Calculated properties

compound & space group & case & functional & result & experiment \\
\hline
Pd$_{9}$PtFeMn & P3m1 & in the MnFePtNi$_{9}$ lattice & DFT-PBE & density of states within about 0.4 eV of the Fermi level 0.908 states/eV per atom; spin polarisation near the Fermi level 0.67 %; largest spin moment on one atom 3.413 μB & - \\
Al$_{5}$Ga$_{2}$InN$_{8}$ & P$\bar{4}$2m & -1.5% biaxial strain in (001), no Poisson relaxation & PET-OMat-S (machine-learned potential) & energy relative to the unstrained cell 6.660 meV/atom; mean in-plane stress, positive in tension -6.343 GPa & - \\
NiSi & Pmmn & ε$_{biax}$ = +3.6% in the (010) plane & DFT (LDA) & volume 11.2 Å³ per atom & unstrained NiSi (Pnma): volume 12.15 Å³/atom (diffraction) \\
In2YAlN4 & Cm & - & DFT-PBE & formation energy -0.55 eV per atom & - \\